Crystal, Space group, Case, lab value, Theory, Remark, net magnetization [μB/atom]
GdCuSn, P63mc, +1% uniaxial strain parallel to [1-100], -, DFT-PBE, -, 2.3
rhombohedral CrCl3, -, -, "saturation moment per atom = 0.75 μB (rhombohedral low-temperature phase, in a saturating field, 2 K, magnetization)", vdW-DF-C09, -, 0.8
NaFeMnO4, Imma, "[001] axis strained by +1.5%, remaining dimensions unchanged", -, DFT-PBE, -, 0.3
MnFeCoPd, Amm2, -, -, DFT-PBE, -, 2.2
PtNi, P-3m1, -, "PtNi (disordered, Fm-3m): saturation moment per atom = 0.25 μB (disordered, vibrating sample magnetometer)", DFT-PBEsol, -, 0.5
KV2F7, Cmmm, -, -, DFT-r2SCAN, -, 0.0
SrFeO2, P4/mmm, -, -, PW91, -, 1.0
Rb2KFeO3, C2/m, -, -, PBE+U, -, 0.0
H2MnFeO4, Pmc21, -, -, DFT-HSE06, -, 0.1
VNbC2, P-6m2, "-4.5% biaxial strain in the (0001) plane, other dimensions held", -, AM05, -, 0.0
ilmenite-type MnNiO3, R-3, -1.6% biaxial strain parallel to (11-20), "unstrained MnNiO3 (ilmenite, R-3): saturation moment per atom = 0.14 μB (approximate, per formula unit)", PBE+U, -, 0.2
VO2, I41/amd, -, -, WC, -, 0.3
rhombohedral BiFeO3, -, +1.5% biaxial strain parallel to (0001), "BiFeO3 (perovskite): saturation moment per atom = 0.01 μB (in a saturating field, 5 K, weak ferromagnetism of canted antiferromagnet, epitaxial film, SQUID magnetometry)", DFT-PBEsol, -, 0.0
MnCo7, P4/mmm, -, -, r2SCAN+rVV10, -, 2.0
Mn3Fe3Si2, P-6m2, -, -, DFT-r2SCAN, -, 1.6
LiAg3Ir2O6, C2/m, -3% uniaxial strain parallel to [010], -, DFT-PBE, -, 0.2
β-VSO5, Pnma, -, -, PBE+U, -, 0.0
Mg2V3FeO8, C2/m, -, -, DFT-r2SCAN, -, 0.2
Fe2In, Cmmm, constrained to the Fe2Al lattice, -, DFT-PBE, -, 0.0
MnNiP2S6, C2, +1.2% biaxial strain parallel to (001), -, vdW-DF-C09, -, 0.3
L10 FeNi, -, "[110] axis strained by -3%, remaining dimensions unchanged", "unstrained FeNi (alloy, Fm-3m): saturation moment per atom = 1.64 μB (magnetic induction)", DFT-PBEsol, -, 1.5
NbVO4, Cmmm, +2.25% biaxial strain parallel to (001), -, optB86b-vdW, not the ground state, 0.0
MoFe2Al, I4/mmm, -1.5% biaxial strain parallel to (001), -, DFT-r2SCAN, -, 0.0
CoPd2Ni3, C2, "[001] axis strained by -3%, remaining dimensions unchanged", -, DFT-PBEsol, -, 0.7
Co2PdNi3, P3m1, -3% biaxial strain parallel to (0001), -, DFT-PBEsol, -, 0.9
TiIrO3, R3c, -, -, BLYP, -, 0.2
BaMnInF7, C2/c, -, -, PBE+U, -, 0.5
SrPbRu2O6, Pmn21, -, -, DFT-PBE, -, 0.4
MnVO4, Cmcm, -1.5% uniaxial strain parallel to [100], -, DFT (LDA), -, 0.3
Fe2Pt3Ni3, P-4m2, -3% biaxial strain parallel to (001), -, DFT-PBEsol, -, 1.1
Li3CrNi4O8, C2/m, -, -, DFT-r2SCAN, -, 0.6
antiperovskite Fe3RhN, -, -, net moment = 1.66 μB/atom (from the saturation magnetisation), DFT-PBE, -, 1.8